As measured, bulk WS2 (P63/mmc) has a smallest direct gap of 2.0 eV (300 K, A exciton transition energy, exciton binding not added).
Task: estimate the PBE+D3(BJ) result for a sheet of WS2 (P63/mmc) (4 layers).
Answer: computed smallest direct gap 1.854 eV

Task: estimate the PBE0@PBE result for monoclinic Hf3S4Se2 (C2/m, no. 12).
Answer: computed smallest direct gap 2.351 eV

When bulk BaCd2As2 (P-3m1) is measured, the band gap is 0.73 eV (powder, photoluminescence).
Task: estimate the PBE result for CaAl2Si2-type BaCd2As2 (10-11) (thickness t = 7.1 Å).
Answer: computed smallest direct gap 0.674 eV

Q: What does RPBE give for monoclinic BaNCSCl (010) (P2_1/m, no. 11) (thickness t = 9.1 Å)?
A: The computed smallest direct gap is 4.157 eV.

In experiments on InGaO3 (C2/m), the band gap is 3.3 eV (β-Ga2O3 type, approximate).
Q: What does HSE06@PBE give for monoclinic InGaO3 (C2/m, no. 12)?
A: The computed smallest direct gap is 3.422 eV.

Q: What does HSE06@PBE give for the (10-10) surface of MgLiP (P-62m) (22.7 Å film)?
A: The computed smallest direct gap is 1.391 eV.

Q: What does HSE06@PBE give for a sheet of monoclinic ordered Hf0.5Zr0.5SSe (Cm, no. 8) (2-layer stack)?
A: The computed smallest direct gap is 1.583 eV.

Q: What does PBE give for rhombohedral ordered ZnS0.2Se0.4Te0.4 (11-20) (R3m, no. 160) (thickness t = 8.3 Å)?
A: The computed smallest direct gap is 1.736 eV.

Task: estimate the HSE06@PBE result for monoclinic Ge2SiN4 (010) (P2_1/m, no. 11) (thickness t = 6.1 Å).
Answer: computed smallest direct gap 2.504 eV

Measurements on Ga0.8Al0.2As (alloy, F-43m) find a band gap of 1.7 eV (film, host layers of quantum well solar cell).
Task: estimate the r²SCAN result for rhombohedral ordered Ga0.8Al0.2As (R3m, no. 160).
Answer: computed smallest direct gap 0.815 eV

Task: estimate the GLLB-SC result for GeSi5 (I-4m2).
Answer: computed smallest direct gap 1.068 eV

Q: What does HSE06@PBE give for a sheet of Ga2SeS (P3m1) (1 layer)?
A: The computed smallest direct gap is 3.232 eV.

Q: What does PBE+D3(BJ) give for monoclinic AgO (001) (P2_1/c, no. 14) (thickness t = 10.7 Å) (remark: doubtful: the gap is so narrow that the bands may be crossed or inverted)?
A: The computed smallest direct gap is 0.201 eV.

Experiment gives bulk SiO2 (P42/mnm) an optical gap of 8.75 eV (single crystal, 290 K, optical absorption threshold).
Q: What does PBEsol give for alpha-cristobalite SiO2 (100) (thickness t = 10.1 Å)?
A: The computed smallest direct gap is 2.297 eV.

Measurements on bulk Sb2Se3 (Pnma) find a smallest direct gap of 1.22 eV.
Task: estimate the PBE+D3(BJ) result for a sheet of orthorhombic Sb2Se3 (Pnma, no. 62) (4-layer stack).
Answer: computed smallest direct gap 0.854 eV

Task: estimate the PBE0@PBE result for a sheet of trigonal ordered Hf0.25Zr0.75Se2 (P-3m1, no. 164) (number of layers: 1).
Answer: computed smallest direct gap 1.918 eV